Compound  Symmetry  Case  Theory  Remark  Result  experimental value
MoW3  #225  -  DFT-LDA  -  theoretical density 17.61 g/cm³; average nearest-neighbor distance ⟨d_NN⟩ 2.707 angstrom; a 6.251 angstrom; average of the 8 shortest interatomic distances from the Mo site 2.707 angstrom  -
rhombohedral Sb  R-3m  -1% biaxial strain in the (0001) plane  PBE+D3  -  minimum optical phonon frequency ω_min at the Γ point (imaginary modes negative) 108.1 cm⁻¹  -
CuPt-ordered InGaSb2  -  (0001) plane strained biaxially by +1.5%  DFT (PBEsol)  -  calculated band gap E_g 0.00 eV  unstrained Ga0.5In0.5Sb (alloy, F-43m): band gap = 0.34 eV
Cu2TeSe  #187  -  DFT (PBEsol)  -  volume 21.9 A^3/atom  -
La2ScAlO6  #148  uniaxial ε_[1-100] = +1%, ε_⊥ = 0  DFT (PBEsol)  doubtful  directionally averaged hole effective mass (harmonic mean) 1.401 m_0  -
BiSb3Te6  #160  (010) plane strained biaxially by +1.5%  r2SCAN+D4  doubtful: so small a gap may close between the k-points  calculated band gap E_g 0.10 eV  unstrained BiSb3Te6 (alloy, R-3m): band gap = 0.17 eV (FTIR absorption edge)
NdCd  #221  (110) plane strained biaxially by -1%  DFT (PBEsol)  -  mean density of states in a window of roughly ±0.2 eV centred on E_F 4.185 states/eV per atom; average band velocity magnitude at E_F 0.934 10⁵ m/s; spin polarization near the Fermi level 86.56 %; maximum site-projected spin moment 3.248 Bohr magnetons; strain energy 1.850 meV/atom; mean in-plane normal stress in the tension-positive convention -0.976 GPa  -
HfWS4  #7  -  DFT (PBEsol)  -  mean density of states in a window of roughly ±0.4 eV centred on E_F 0.424 states/eV per atom  -
HfSSe  C2/m  -  r2SCAN+rVV10  -  calculated smallest valence-to-conduction band gap at the same k-point 1.103 eV  -
ZnO  P42/mnm  -1.5% uniaxial strain along [100]  PET-OMat-S (machine-learned potential)  -  strain energy 0.659 meV/atom; σ (uniaxial, tension positive) -1.039 GPa  -
Si  Ia-3  -  spline MEAM (force field)  -  compression modulus 213 GPa  bulk modulus = 117 GPa (Si-III (bc8), pressure derivative fixed at 5, compression)
CoNi3Si8  Cmmm  +1% biaxial strain in the (001) plane  WC  -  mean density of states in a window of roughly ±0.4 eV centred on E_F 0.211 states/eV per atom; strain energy 2.501 meV/atom; mean in-plane normal stress in the tension-positive convention 2.990 GPa  -